Computed values

formula	space group	system	experiment	functional	remark	result
VRh	P4/mmm	-	-	revTPSS	-	calculated Eg 0.00 eV
PdBaAs	P-6m2	-	-	PET-OMAD-S (machine-learned potential)	without LO-TO splitting	top zone-centre optical mode 207 cm-1
Mg2CdZn2O5	I-4m2	-	-	r2SCAN	-	static dielectric constant 7.8
Ni4GeSi	P4/mmm	-	-	r2SCAN	without LO-TO splitting	top zone-centre optical mode 422 cm-1
CaMn2Ge2	Fmmm	-	CaMn2Ge2 (I4/mmm): ordered moment = 2.7 μB (for Mn, roughly, at 2 K, by neutron diffraction)	LDA	-	electronic density of states near the Fermi level (within about 0.4 eV) 0.771 states/eV per atom; spin polarization P close to the Fermi level -16.56 %; largest single-site spin moment (m_max) 3.564 Bohr magnetons
TiSn3S8	R-3m	-	-	DD-r2SCANH	-	calculated smallest direct gap 1.589 eV
wurtzite indium(III) antimonide	-	-	InSb (F-43m): volume = 33.85 Å³/atom (diffraction)	LDA	-	cell volume per atom 33.2 Å^3/atom
CuAu-I-type MnPd	-	+1% strain applied along the [001] axis	-	HSE06	-	magnetic moment 0.00 μ_B/atom
hexagonal lanthanum(III) oxide	P-3m1	+2.4% isotropic strain within the (10-10) plane	-	r2SCAN	-	lowest optical-branch frequency at the BZ center (negative for an imaginary mode) 97.45 cm-1
Zn5S4Te	R3m	-	-	SevenNet-0+D3(BJ) (machine-learned potential)	-	polycrystalline shear modulus in the Voigt-Reuss-Hill approximation 20.31 GPa; Hill Young's modulus EH 55.44 GPa; second-order elastic constant C11 98.76 GPa; second-order elastic constant C12 56.69 GPa; second-order elastic constant C13 47.05 GPa; second-order elastic constant C33 116.1 GPa
MgScPdSn	F-43m	-	-	HISS	-	cell volume per atom 19.4 Å^3/atom
Hf2GeTiO8	Cmm2	-	-	r2SCAN	-	ΔHf -3.11 eV/atom
CdO	Fm-3m	-	volume = 12.94 Å³/atom (diffraction)	MS-B86bl	-	cell volume per atom 13.5 Å^3/atom
Mg3Hf3Ni5Pd	Cmm2	-	-	SevenNet-l3i5 (machine-learned potential)	-	ΔHf -0.42 eV/atom
Sr2Cu3Ge	R-3m	-	-	HSE06	-	electronic density of states near the Fermi level (within about 0.2 eV) 0.419 states/eV per atom; polycrystalline shear modulus in the Voigt-Reuss-Hill approximation 19.09 GPa; Hill Young's modulus EH 50.63 GPa; second-order elastic constant C11 86.25 GPa; second-order elastic constant C12 33.28 GPa; second-order elastic constant C13 35.04 GPa
GaAlSb2	P3m1	-	-	PET-OMAD-S (machine-learned potential)	-	polycrystalline shear modulus in the Voigt-Reuss-Hill approximation 26.31 GPa; Hill Young's modulus EH 66.89 GPa; second-order elastic constant C11 85.13 GPa; second-order elastic constant C12 33.35 GPa; second-order elastic constant C13 25.08 GPa; second-order elastic constant C33 101.2 GPa
anticotunnite lithia	-	+1.6% strain applied along the [100] axis	unstrained Li2O (Fm-3m): band gap = 8.0 eV (single crystal)	HSE06	-	calculated Eg 7.51 eV
RbTlO2	R-3m	in the unit cell of RbLaO2	-	LDA	-	calculated Eg 0.39 eV
NbAuAl2	P4/mmm	-2% isotropic strain within the (100) plane	-	PET-OMat-S (machine-learned potential)	without LO-TO splitting	top zone-centre optical mode 340 cm-1
Ge2As2Te5	P-3m1	-1.5% strain applied along the [11-20] axis	-	r2SCAN+rVV10	-	cell volume per atom 27.3 Å^3/atom
Sc6CuAuIn4	I4/mmm	-	-	HSE06	-	electronic density of states near the Fermi level (within about 0.4 eV) 0.476 states/eV per atom
Ba2OsO6	P-3m1	-	-	LDA	-	cell volume per atom 13.4 Å^3/atom
Hf5TiIn2	C222	-	-	PBEsol	-	polycrystalline transverse sound velocity 2.289 km s⁻¹; Debye temperature ΘD from the average sound velocity 276.8 K
LaPt4Pd	F-43m	-	-	LDA	-	electronic density of states near the Fermi level (within about 0.2 eV) 0.542 states/eV per atom
Zn4Te3Se	Cm	-	-	PBEsol	doubtful	static dielectric constant 10.0
AgMgSn	I4mm	-	-	PBEsol	-	room-temperature resistivity 11.7 μΩ cm
CdLa3O	Pm-3m	+2% strain applied along the [110] axis	-	optB88-vdW	-	lowest optical-branch frequency at the BZ center (negative for an imaginary mode) 65.44 cm-1
Zr4Hf3TiGe4	I-42m	-	-	PET-MAD-S 1.6 (machine-learned potential)	-	ΔHf -0.71 eV/atom
Li2MgZnN2	R3m	+3% shear, axes [11-20] and [1-100]	-	DSH	-	calculated smallest direct gap 3.100 eV
La2Au	Fm-3m	-	-	r2SCAN	-	crystallographic density Dx 7.872 g/cc; mean nearest-neighbour (NN) spacing 3.192 angstrom; a 7.372 angstrom; mean bond length between the La site and its 4 nearest neighbours 3.192 angstrom
Ca2CoO3	P-3m1	in the unit cell of Ca2MnO3	-	PET-OMat-S (machine-learned potential)	-	lowest optical-branch frequency at the BZ center (negative for an imaginary mode) 114.1 cm-1
Mg6SnS8	Fm-3m	-	-	HSE06	doubtful: it includes the strain energy of another functional's geometry	ΔHf -1.34 eV/atom